{"formula": "SrGeO3", "sg": "Pm-3m", "xc": "HSE06 on r²SCAN+rVV10 geometries", "remark": "its symmetry isn't settled", "computed band gap [eV]": 2.1, "measured": "band gap = 2.7 eV (cubic perovskite)"}